DFT results

r²SCAN run on V2S5 (space group P1), (010) surface finished: surface energy = 0.22 J m⁻²
GGA-PBEsol run on SiO2 (space group Cc) finished: atomic volume = 15.3 Å³ per atom [lab value: volume = 14.65 Å³/atom (diffraction)]
r²SCAN run on Ca5Ir3O12 (space group P-62m) finished: crystal density = 6.57 g cm⁻³, energy above the convex hull of competing phases = -27 meV per atom, cohesive energy = 5.45 eV per atom, electronic DOS g(EF) = 0.15 per eV per atom
r²SCAN run on (311)-oriented MnRuSn surface (space group F-43m) finished: surface energy = 1.36 J m⁻²
r²SCAN run on Sc2WC3 (space group C2/m) finished: shear modulus μ = 166 GPa, Young's modulus E = 394 GPa
r2SCAN+U run on ilmenite-type CuVO3 (space group R-3) finished: crystal density = 5.35 g cm⁻³, energy above the convex hull of competing phases = 15 meV per atom
r²SCAN run on LaCd9Zn2 (space group I41/amd) finished: E_form = -0.17 eV per atom
HSE run on SiO(SO3) (space group Pnma) finished: calculated electronic band gap = 6.95 eV
full matrix elements in PBEsol, on HSE06's bands run on AlGeSe3 (space group R-3), carriers: electrons finished: electron mobility μe (full matrix elements) = 810 cm²/Vs
r2SCAN+U run on TlV3O8 (space group P21/m), temperature: 300 finished: maximum directional κL at 300 K from the r2SCAN+U phonon Boltzmann transport equation = 1.45 W/(m·K), average κL at 300 K without isotope scattering (r2SCAN+U, phonon BTE) = 1.10 W/(m·K), r2SCAN+U BTE 4ph share of heat-carrying phonon scattering at T = 300 K = 13.3 %, MFP above which phonons contribute half of κL at 300 K from the Boltzmann transport equation with r²SCAN+U = 1.7 nm, a-axis lattice thermal conductivity κ_lat at 300 K (r2SCAN+U, phonon BTE) = 1.45 W/(m·K), lattice thermal conductivity along the b axis at 300 K (BTE, r2SCAN+U) = 1.38 W/(m·K)
r2SCAN, at 0 K, by one route run on Sr2PbTi4SnO12 (space group Imm2) finished: Ps = 118.4 μC/cm²
r²SCAN run on Zr2AsSe (space group P4/mmm) finished: crystal density = 6.84 g cm⁻³, energy above the convex hull of competing phases = 218 meV per atom, cohesive energy = 5.42 eV per atom, electronic DOS g(EF) = 0.64 per eV per atom
Boltzmann equation in PET-MAD, on a structure that the potential relaxed and DFT didn't run on CaHgO2 (space group R-3m), temperature: 300 finished: average phonon thermal conductivity at 300 K from Boltzmann transport with an ML potential = 13.33 W/(m·K), MLIP-BTE lattice thermal conductivity κL in the best-conducting direction at 300 K = 16.41 W/(m·K), lattice thermal conductivity along the least conductive direction at 300 K (BTE, machine-learned potential) = 11.79 W/(m·K), ratio of κL along the most conductive direction to that along the least conductive at 300 K (Boltzmann transport, ML interatomic potential) = 1.39, directionally averaged lattice thermal conductivity κL of the isotopically pure crystal at 300 K from the phonon BTE with an ML potential = 13.54 W/(m·K), average phonon linewidth as a percentage of frequency at 300 K from a BTE calculation with a machine learning potential (MLP) = 2.25 %
the RPA on the volume (on r2SCAN's orbitals) run on thallium fluoride-I finished: V0 (RPA) = 21.37 Å³ per atom [lab value: volume = 21.91 Å³/atom (diffraction)]
HSE run on Mg8ZnN6 (space group P63/mcm) finished: calculated minimum direct band gap = 2.20 eV, crystal density = 3.08 g cm⁻³, energy above the convex hull of competing phases = 53 meV per atom
r²SCAN run on (331)-oriented Ta3Zn3N surface (space group Fd-3m) finished: surface energy = 2.45 J m⁻²
HSE run on Cs2Ni2O3 (space group C2/m) finished: calculated minimum direct band gap = 2.75 eV, calculated Eg (with SOC) = 2.74 eV, crystal density = 3.92 g cm⁻³, energy above the convex hull of competing phases = 143 meV per atom
AMSET without the carriers' screening of phonons (r2SCAN's bands fitted to HSE06's, with spin-orbit coupling) run on HgZnSeS (space group R3m) finished: Fröhlich scattering fraction for holes in the impurity-free crystal at 300 K = 93 %, ratio of the maximum p-type power factor along the best axis to the worst-axis power factor at the same carrier concentration (AMSET, 300 K) = 1.5, doping-optimised p-type AMSET power factor along the most favourable axis at 300 K = 7.3 μW/(cm K²), AMSET-predicted p-type electrical conductivity at a carrier density of 10¹⁹ cm⁻³ and T = 300 K = 33 S/cm, μh (p = 10¹⁹ cm⁻³, 300 K, AMSET) = 20 cm²/Vs
HSE run on WMoTeSe3 (space group Pmn21) finished: calculated electronic band gap = 1.28 eV
r²SCAN run on Li2VHO2 (space group P-3m1) finished: shear modulus μ = 68 GPa, Young's modulus E = 162 GPa
r²SCAN run on Nb6RhAl (space group Pm-3) finished: calculated electronic band gap = 0.00 eV
r2SCAN+rVV10 run on KBa3Bi3SnO12 (space group R-3m) finished: bulk modulus = 132 GPa
r2SCAN with the coupling to phonons run on LaCuSi2 (space group Cmcm) finished: electronic specific heat coefficient γ calculated with r2SCAN = 3.38 mJ/(mol K²)
r²SCAN run on Ca3Ag4I10 (space group C2/m) finished: net magnetization = 0.00 μB per atom